| Compound | Space group | System | Method | Remark | Result | experiment |
|---|---|---|---|---|---|---|
| ordered In0.5Al0.5S | Ima2, no. 46 | Zn_{Al}, 1 in 8 | DFT (LDA) | - | computed largest spacing between adjacent energy levels near the Fermi level 1.204 eV; computed energy separation between the highest filled and lowest empty states 0.000 eV | - |
| ordered In0.625Al0.375P0.375As0.625 | Pm, no. 6 | neutral V_{As} (site 4 of 5), 32-atom cell | PBEsol0 | doubtful: the run may have ended in a false, metastable or unconverged electronic or spin state | computed largest spacing between adjacent energy levels near the Fermi level 0.537 eV; computed energy separation between the highest filled and lowest empty states 0.000 eV; total spin magnetic moment of the cell 0.250 μB; maximum local spin moment 0.026 μB | - |
| rhombohedral LaAlO3 | - | Ta_{Al}, 1 in 8 | DFT (r2SCAN) | - | computed largest spacing between adjacent energy levels near the Fermi level 3.578 eV | undoped LaAlO3 (perovskite, R-3c): band gap = 5.6 eV |
| Pb2PdCl6 | P21/c | Br substituting for Cl (site 3 of 3), 8.33% Br | hybrid DFT (HSE06) | - | computed largest spacing between adjacent energy levels near the Fermi level 2.962 eV; computed energy separation between the highest filled and lowest empty states 2.962 eV | - |
| strontium lutetium copper selenide SrLuCuSe3 | Cmcm, no. 63 | Zr_{Lu}, 1 in 6 | hybrid DFT (HSE06) | - | computed largest spacing between adjacent energy levels near the Fermi level 0.796 eV; computed energy separation between the highest filled and lowest empty states 0.775 eV; total spin magnetic moment of the cell 1 μB; maximum local spin moment 0.599 μB | - |
| ScSbO4 | I41md, no. 109 | neutral Sc_{Sb}, 24-atom cell | mBJ | doubtful | computed largest spacing between adjacent energy levels near the Fermi level 2.355 eV | - |
| orthorhombic MgGeN2 | Pna21, no. 33 | Sc_{Ge}, 1 in 8 | PBE0 | doubtful: the moment doesn't fit the electron count, so bands are partly filled on this k-mesh | computed largest spacing between adjacent energy levels near the Fermi level 3.520 eV; computed energy separation between the highest filled and lowest empty states 0.000 eV; total spin magnetic moment of the cell 0.750 μB; maximum local spin moment 0.348 μB | MgGeN2 (Pna21): band gap = 4.28 eV (film, optical transmittance) |
| FeTeO3F | P21/c, no. 14 | neutral V_{O} (site 1 of 3), 48-atom cell | hybrid DFT (HSE06) | not the ground state | computed largest spacing between adjacent energy levels near the Fermi level 1.198 eV; computed energy separation between the highest filled and lowest empty states 1.008 eV; total spin magnetic moment of the cell 38 μB; maximum local spin moment 4.181 μB | - |